Computed values

When orthorhombic Zn4BaO5 (No. 36) is calculated with r2SCAN meta-GGA, the formation energy is -1.83 eV/atom.
We ran r²SCAN+rVV10 on monoclinic AlZn2PN4 (No. 7) and found that its formation energy is -0.92 eV/atom.
When α-quartz GeO2 (P3121) is calculated with r²SCAN+U, the formation energy is -1.86 eV/atom. In experiments on GeO2 (P3121), the formation enthalpy is -550 kJ/mol, or -1.9 eV/atom (298 K, thermochemical tables).
We ran r2SCAN meta-GGA on tetragonal Zn3Pd2Co (No. 123) and found that its formation energy is -0.37 eV/atom.
When tetragonal Bi5In2Ni3 (No. 123) is calculated with r²SCAN+rVV10, the formation energy is 0.07 eV/atom.
We ran r2SCAN meta-GGA on orthorhombic CrBaS3 (No. 71) and found that its formation energy is -1.35 eV/atom.
When monoclinic Ti2SrH6 (No. 14) is calculated with r²SCAN+rVV10, the formation energy is -0.55 eV/atom.
We ran r²SCAN+rVV10 on Y2Co2Se5 (Immm) and found that its formation energy is -1.25 eV/atom.
We ran r2SCAN meta-GGA on monoclinic AlCeBO5 (No. 14) and found that its formation energy is -3.19 eV/atom.
When trigonal Sn3Si3Bi (No. 143) is calculated with r2SCAN meta-GGA, the formation energy is 0.07 eV/atom.
When orthorhombic Co2Sb2O5 (No. 31) is calculated with r²SCAN+U+rVV10, the formation energy is -1.26 eV/atom.
We ran r²SCAN+rVV10 on rhombohedral AlMgAsTe (No. 160) and found that its formation energy is -0.69 eV/atom.
When orthorhombic UIn2O6 (No. 60) is calculated with r²SCAN+rVV10, the formation energy is -2.50 eV/atom.
We ran r2SCAN meta-GGA on monoclinic Sn5ZnSr (No. 9) and found that its formation energy is -0.18 eV/atom.
We ran r2SCAN meta-GGA on trigonal Ga3Sr2Si4 (No. 164) and found that its formation energy is -0.29 eV/atom.
We ran r2SCAN meta-GGA on La2PdIrO6 (C2/c) and found that its formation energy is -2.18 eV/atom.
We ran r2SCAN meta-GGA on tetragonal Al8Cr4Nb (No. 139) and found that its formation energy is -0.15 eV/atom.
When trigonal MoZn3O6 (No. 157) is calculated with r2SCAN meta-GGA, the formation energy is -1.70 eV/atom.
We ran HSE06 hybrid DFT on Ca6Pd5RhF24 (P-1) and found that its formation energy is -2.73 eV/atom.
When tetragonal RuAl2O6 (No. 136) is calculated with r²SCAN+U, the formation energy is -2.17 eV/atom.
We ran r²SCAN+U on Li2Cr2B4O9(OH)3 (Pc) and found that its formation energy is -2.19 eV/atom.
When trigonal Fe3V4La3 (No. 164) is calculated with r2SCAN meta-GGA, the formation energy is 0.06 eV/atom.
When cubic MnF2 (No. 227) is calculated with HSE06 hybrid DFT, the formation energy is -2.78 eV/atom. Measurements on MnF2 (P42/mnm) find a formation enthalpy of -190 kcal/mol (298 K).
When orthorhombic ScB2C2 (No. 55) is calculated with r2SCAN meta-GGA, the formation energy is -0.54 eV/atom.
We ran r²SCAN+rVV10 on cubic PbSe2 (No. 205) and found that its formation energy is -0.38 eV/atom.
We ran r2SCAN meta-GGA on orthorhombic Ga4O3 (No. 61) and found that its formation energy is -1.46 eV/atom.
When Nb2Se5 (C2/m) is calculated with r²SCAN+rVV10, the formation energy is -0.82 eV/atom.
We ran r²SCAN+U+rVV10 on tetragonal MnN2H4 (No. 137) and found that its formation energy is -0.40 eV/atom.
When NiFe2SiO6 (C2/m) is calculated with r²SCAN+U, the formation energy is -2.03 eV/atom.
We ran r²SCAN+rVV10 on Zn2Sb2S5 (Cmc21) and found that its formation energy is -0.58 eV/atom.
When SiO2 (Pn-3m) is calculated with r2SCAN meta-GGA, the formation energy is -2.68 eV/atom. In experiments on SiO2 (phase not stated), the formation enthalpy is -910.7 kJ/mol (298 K).
We ran r2SCAN meta-GGA on YFe2AlC (Cmcm) (no spin) and found that its formation energy is -0.10 eV/atom.